formula; symmetry; case; method; remark; result; experiment
Ag2CsCl2I; P21/m; -; HSE06; -; cell volume per atom 35.9 Å³ per atom; -
AuCaSi2; P63/mmc; -; HSE06; -; N(E) within ~0.2 eV of EF 0.212 states/eV per atom; -
BiGa4Sb3; P-43m; -; PBEsol; -; "polycrystalline longitudinal sound velocity 3.793 km/s; transverse sound velocity vt of the polycrystalline aggregate 2.166 km/s; Debye temperature from elastic constants 232.4 K"; -
MoAg2; R-3m; -; HSE06; -; softest optical mode frequency at q = 0 (negative if unstable) 57.22 cm⁻¹; -
CrV7; I4/mmm; -; OFR2; -; cell volume per atom 12.8 Å³ per atom; -
SrGaAs; P3m1; -; r²SCAN; -; average electron effective mass 0.31 m_0; -
ZrBa2Li2S5; C2/m; -; WC; -; hole eff. mass (directional harmonic avg.) 0.616 m_0; -
PtHfS4; P-3m1; -; r²SCAN+D3(BJ); -; "softest optical mode frequency at q = 0 (negative if unstable) 27.17 cm⁻¹; average lattice thermal conductivity at 300 K 39.95 W/m-K; lattice contribution to the thermal conductivity normal to the c axis at 300 K 59.04 W/m-K; orientation-averaged phonon thermal conductivity at 300 K for isotopically pure material 41.01 W/m-K"; -
LiSiNO; Pmmn; -; LDA; -; average electron effective mass 0.54 m_0; -
B2NP; P-4m2; pressurized to 2 GPa; LDA; -; calculated lowest direct band-gap energy E_dir 0.467 eV; -
W6GeSi2; P-62m; -; PET-OMat-S (machine-learned potential); -; K0 247 GPa; -
Mo2TiSe6; P3m1; -1% equibiaxial strain in (0001); LDA; -; cell volume per atom 19.5 Å³ per atom; -
ordered AlAs0.8Sb0.2; I-4m2; -; rSCAN; doubtful; hole eff. mass (directional harmonic avg.) 0.275 m_0; -
Ag3Nb; P4/nmm; -; HSE06; -; N(E) within ~0.2 eV of EF 0.433 states/eV per atom; -
InAuHf; F-43m; -; r²SCAN; -; cell volume per atom 22.1 Å³ per atom; -
ZnPd2Ba; R-3m; -; PBEsol; -; "N(E) within ~0.2 eV of EF 0.382 states/eV per atom; average Fermi velocity 6.463 10⁵ m/s; Hill-averaged shear modulus GH 24.55 GPa; Young's modulus (Voigt–Reuss–Hill average) 63.92 GPa; c11 111.3 GPa; c12 35.92 GPa"; -
Al2B3N5; I-4m2; -1% equibiaxial strain in (100); PET-MAD-S 1.6 (machine-learned potential); -; cell volume per atom 7.4 Å³ per atom; -
Ga2Al2S2Te3Se; P1; -; PBEsol; -; "polycrystalline longitudinal sound velocity 3.388 km/s; transverse sound velocity vt of the polycrystalline aggregate 2.020 km/s; Debye temperature from elastic constants 221.7 K"; -
titanium(III) nitride; P-62m; -; GFN1-xTB (tight binding); -; cell volume per atom 9.8 Å³ per atom; TiN (Fm-3m): volume = 9.51 Å³/atom (diffraction)
Ge3S4Se2; P3m1; -; r²SCAN; doubtful: it includes the strain energy of another functional's geometry; formation energy from the elements -0.22 eV atom⁻¹; -
Au2Pt; C2/m; -2.4% uniaxial deformation along [100]; r²SCAN; -; cell volume per atom 16.7 Å³ per atom; -
infinite-layer NiLaO2; -; -1.6% equibiaxial strain in (001); r²SCAN; doubtful; net magnetization 0.23 μ_B/atom; -
ordered SrSe0.25Te0.75; Cmmm; at the lattice parameters of Ca4SeTe3; TPSSh; -; calculated lowest direct band-gap energy E_dir 1.897 eV; -
AgZn2BaSi; I4mm; -; SOGGA; -; N(E) within ~0.2 eV of EF 0.398 states/eV per atom; -
CoGaF6; R-3; -; r²SCAN; doubtful: two programs disagree under PBEsol; "mean nearest-neighbor separation 1.893 angstrom; c lattice constant 13.20 angstrom; average Ga-site bond length (6 nearest neighbors) 1.890 angstrom"; -
Ti2ZrS3H3Br3; Cm; -; PBEsol+DMFT; -; "largest paramagnetic-state d-shell local moment at long times 0.075 μB; maximum short-time (τ = 0) d-shell moment 1.497 μB"; -
InAgP2Se5S; P1; -; PBEsol+D3(BJ); -; formation energy from the elements -0.21 eV atom⁻¹; -
Li2RbCsTe2; P4mm; -; r²SCAN; -; average electron effective mass 0.27 m_0; -
CoFe2Au6Zr3; C2/m; -; BEEF-vdW; -; formation energy from the elements -0.11 eV atom⁻¹; -
Zr2GeN; P63/mmc; -; TM; -; N(E) within ~0.2 eV of EF 0.403 states/eV per atom; -
Na2Fr2TeSe; Imma; -; r²SCAN; -; static εr 9.1; -
Ir2B3; P63/mmc; -; HSE06; -; calculated band gap 0.00 eV; -